DFT results

Task: estimate the PBE result for NbTa3Bi2Ge4Sb2 (I4mm).
Answer: N(E) within ~0.4 eV of EF 0.303 states/eV per atom

Q: What does PBE+D3(BJ) give for neutral antisite Zr on the Hf sublattice in ZrHfSe2Te2 (P3m1) (periodic cell with 24 atoms)?
A: The N(E) within ~0.4 eV of EF is 0.247 states/eV per atom.

Task: estimate the PBE result for Si4Ge3C (P-43m).
Answer: N(E) within ~0.4 eV of EF 0.101 states/eV per atom

Q: What does r2SCAN+rVV10 give for a neutral C-site vacancy (next to 1 Al and 3 V) in aluminum vanadium carbide (AlVC2) (P3m1) (periodic cell with 32 atoms)?
A: The N(E) within ~0.4 eV of EF is 0.238 states/eV per atom.

Q: What does PBEsol give for Ge-site Sb in A15 Nb3Ge (Pm-3n) (x_Sb = 12.5%) (remark: doubtful)?
A: The N(E) within ~0.4 eV of EF is 0.959 states/eV per atom.

Task: estimate the PBEsol result for Fe substituting for Ru in Ru2ZnSi (P4/mmm) (6.25% Fe).
Answer: N(E) within ~0.4 eV of EF 0.717 states/eV per atom, spin polarisation of the electronic states near the Fermi level -10.31 %, net spin magnetisation per cell 3.21 Bohr magnetons and maximum site-projected spin moment 2.302 Bohr magnetons

Q: What does rev-vdW-DF2 give for B-site S in rhenium boride (Re7B3) (P63mc) (x_S = 16.7%)?
A: The N(E) within ~0.4 eV of EF is 0.575 states/eV per atom.

Task: estimate the rev-vdW-DF2 result for neutral antisite Mo on the Nb sublattice in niobium molybdenum selenide (NbMoSe4) (P-6m2) (periodic cell with 24 atoms).
Answer: N(E) within ~0.4 eV of EF 0.388 states/eV per atom

Q: What does LDA give for the Pt-Li-Pd compound Pt3LiPd (P2/m)?
A: The N(E) within ~0.4 eV of EF is 0.823 states/eV per atom.

Q: What does PBE give for La-site Ba in CaCu5-type Ni5La (x_Ba = 25%)?
A: The N(E) within ~0.4 eV of EF is 1.152 states/eV per atom, the spin polarisation of the electronic states near the Fermi level is -37.75 %, the net spin magnetisation per cell is 6.227 Bohr magnetons and the maximum site-projected spin moment is 0.378 Bohr magnetons.

Q: What does r2SCAN give for the Fe-Co-Ni compound Fe3CoNi2 (Pmmm)?
A: The N(E) within ~0.4 eV of EF is 0.785 states/eV per atom, the spin polarisation of the electronic states near the Fermi level is -65.12 % and the maximum site-projected spin moment is 2.956 Bohr magnetons.

Q: What does rSCAN give for C substituting for N (next to 1 Ti and 5 Zr) in Zr2Ti3N5 (I4/mmm) (20% C)?
A: The N(E) within ~0.4 eV of EF is 0.385 states/eV per atom.

Q: What does r2SCAN give for Ir substituting for Ru in RuO2 (P42/mnm) (1 in 8)?
A: The N(E) within ~0.4 eV of EF is 0.524 states/eV per atom.

Task: estimate the SCAN result for GeSb2Te4 (R-3m).
Answer: N(E) within ~0.4 eV of EF 0.428 states/eV per atom

Task: estimate the r2SCAN result for a neutral B-site vacancy in AlB2-type HfB2 (periodic cell with 24 atoms).
Answer: N(E) within ~0.4 eV of EF 0.225 states/eV per atom

Q: What does r2SCAN give for Sn substituting for Tl in Li3TlTe3 (Pm-3m) (1 in 4) (remark: doubtful)?
A: The N(E) within ~0.4 eV of EF is 0.268 states/eV per atom.

Task: estimate the rev-vdW-DF2 result for tantalum tungsten sulfide (TaWS4) (P-6m2).
Answer: N(E) within ~0.4 eV of EF 0.335 states/eV per atom

Task: estimate the PW91 result for zirconium tantalum silicide (ZrTa2Si6) (C222).
Answer: N(E) within ~0.4 eV of EF 0.246 states/eV per atom

Experimentally, GaFe3 (Fm-3m) has an ordered moment of 2.5 μB (for Fe).
Task: estimate the PBEsol result for D019 GaFe3.
Answer: N(E) within ~0.4 eV of EF 0.771 states/eV per atom, spin polarisation of the electronic states near the Fermi level -9.09 % and maximum site-projected spin moment 2.140 Bohr magnetons

Task: estimate the PBEsol result for Bi substituting for Sn (next to 4 S and 2 Te) in Sn2S3Te (Ima2) (25% Bi).
Answer: N(E) within ~0.4 eV of EF 0.283 states/eV per atom

In the lab, V4GaS8 (rhombohedral lacunar spinel, R3m) shows an ordered moment of 0.22 μB (for V, 1.5 K, powder neutron diffraction).
Task: estimate the PBEsol result for V4GaS8 (F-43m).
Answer: N(E) within ~0.4 eV of EF 0.513 states/eV per atom, spin polarisation of the electronic states near the Fermi level 5.27 % and maximum site-projected spin moment 1.069 Bohr magnetons

Task: estimate the r2SCAN+D3(BJ) result for Se-site P (site 3 of 5) in Pt3TeSe5 (P3m1) (x_P = 5%) (remark: doubtful: the average over energy may be far from the value at the Fermi level itself, and can even change the other way).
Answer: N(E) within ~0.4 eV of EF 0.223 states/eV per atom

Task: estimate the PBEsol result for the Au-Zn compound AuZn (P63/mmc) (remark: doubtful: the k-mesh, or the interpolation on it, may be too coarse).
Answer: N(E) within ~0.4 eV of EF 0.287 states/eV per atom

Task: estimate the PBEsol result for tantalum niobium nitride (Ta5NbN3) (Cm).
Answer: N(E) within ~0.4 eV of EF 0.379 states/eV per atom

Task: estimate the PBEsol result for Al-site Zn (next to 2 Al and 1 In) in La-Al-In compound La2Al3In (Pmm2) (x_Zn = 4.17%).
Answer: N(E) within ~0.4 eV of EF 0.578 states/eV per atom

Q: What does PBE give for neutral antisite In on the Li sublattice (next to 4 In and 4 Li) in Li-Pd-In compound Li2PdIn (F-43m) (periodic cell with 32 atoms)?
A: The N(E) within ~0.4 eV of EF is 0.353 states/eV per atom.

Task: estimate the SCAN result for neutral antisite Sn on the As sublattice in rock-salt SnAs (Fm-3m) (periodic cell with 32 atoms).
Answer: N(E) within ~0.4 eV of EF 0.353 states/eV per atom

Task: estimate the RPBE result for a sheet of HfSeTe.
Answer: N(E) within ~0.4 eV of EF 0.154 states/eV per atom

Q: What does r2SCAN give for Nb-site Sc in titanium niobium aluminum carbide (TiNbAlC) (P-3m1) (1 of 8 replaced)?
A: The N(E) within ~0.4 eV of EF is 0.332 states/eV per atom.

Q: What does LAK give for O-site N (next to 2 Ru) in LaSbRu2O6 (R3) (x_N = 16.7%) (remark: doubtful: the average over energy may be far from the value at the Fermi level itself, and can even change the other way)?
A: The N(E) within ~0.4 eV of EF is 0.384 states/eV per atom.

Q: What does PBE give for Nb-site W in A15 AlNb3 (1 of 24 replaced)?
A: The N(E) within ~0.4 eV of EF is 1.228 states/eV per atom.

Q: What does PBE give for lanthanum rhodium tin antimonide (La3Rh3SnSb2) (Amm2)?
A: The N(E) within ~0.4 eV of EF is 0.414 states/eV per atom and the ΔH_mix relative to LaRhSn (P-62m) and LaRhSb (P-62m) is -18.39 meV/atom.